Sn2(BF4)F3 (P21/c): theory against experiment

Volume
- calculated, r2SCAN+rVV10: 14.71 Å³/atom
- experiment: 16.80 Å³/atom (diffraction)